Calculated properties

CsBa2SnS4Cl (No. 14) by B3LYP -> unit-cell edge length a 10.139 angstrom, lattice parameter b 9.124 angstrom, lattice parameter c 13.002 angstrom, β 91.27 degrees
brownmillerite-type Sr2Co2O5 (No. 46) by GGA-PBE -> unit-cell edge length a 16.286 angstrom, lattice parameter b 5.465 angstrom, lattice parameter c 5.387 angstrom; vs experiment: a = 5.47, b = 5.574, c = 15.745 Å (brownmillerite, on the paper's own axes)
potassium copper niobium sulfide K2CuNbS4 (No. 70) by r2SCAN-L -> unit-cell edge length a 5.539 angstrom, lattice parameter b 13.114 angstrom, lattice parameter c 23.019 angstrom; vs experiment: a = 5.585, b = 13.132, c = 23.126 Å (diffraction, on the paper's own axes)
β-germanium(II) telluride by r2SCAN+rVV10 -> unit-cell edge length a 5.945 angstrom; vs experiment: a = 6.01 Å (rocksalt)
NaBa4Sb3O12 (Im-3m) by HSE06+D3 -> unit-cell edge length a 8.198 angstrom; vs experiment: a = 8.278 Å (298 K, diffraction)
layered monoclinic germanium disulphide by SCAN -> unit-cell edge length a 6.777 angstrom, lattice parameter b 16.280 angstrom, lattice parameter c 11.902 angstrom, β 90.86 degrees; vs experiment: a = 6.695, b = 16.037, c = 11.423 Å (monoclinic layered, single crystal, 300 K, single-crystal X-ray diffraction, on the paper's own axes)
B2 IrAl (No. 221) by MS2 -> unit-cell edge length a 2.985 angstrom; vs experiment: a = 2.987 Å
sodium vanadium oxide NaV2O5 (No. 59) by r2SCAN+D4 -> unit-cell edge length a 3.587 angstrom, lattice parameter b 11.227 angstrom, lattice parameter c 4.726 angstrom; vs experiment: a = 3.611 Å (X-ray diffraction, on the paper's own axes)